First-principles data

At the DD-RSH-CAM level, TlBO3 (R-3c) shows a computed fundamental gap at the DD-RSH-CAM level of 3.39 eV.
According to DD-RSH-CAM, Ruddlesden-Popper Ba2ZrO4 (I4/mmm) has a computed fundamental gap at the DD-RSH-CAM level of 5.93 eV.
According to DD-RSH-CAM, Ac3AlSe6 (Cmc2_1) has a computed fundamental gap at the DD-RSH-CAM level of 3.28 eV.
At the DD-RSH-CAM level, ZnAlSbTe (R3m) shows a computed fundamental gap at the DD-RSH-CAM level of 2.28 eV.
At the DD-RSH-CAM level, strontianite (SrCO3) (Pnma) shows a computed fundamental gap at the DD-RSH-CAM level of 9.39 eV.
At the DD-RSH-CAM level, wurtzite-derived Mg2PN3 shows a computed fundamental gap at the DD-RSH-CAM level of 6.02 eV. In experiments on Mg2PN3 (Cmc21), the band gap is 5.3 eV (powder, N K-edge X-ray emission and absorption spectroscopy).
At the DD-RSH-CAM level, SrGeO3 (P2_1/c) shows a computed fundamental gap at the DD-RSH-CAM level of 7.22 eV. In experiments on SrGeO3 (cubic perovskite, Pm-3m), the band gap is 2.8 eV.
According to DD-RSH-CAM, ZnGa2GeN4 (I-42m) (against: GaN) has a computed fundamental gap at the DD-RSH-CAM level of 3.49 eV. As measured, ZnGa2GeN4 (alloy, P63mc) has a band gap of 3.02 eV.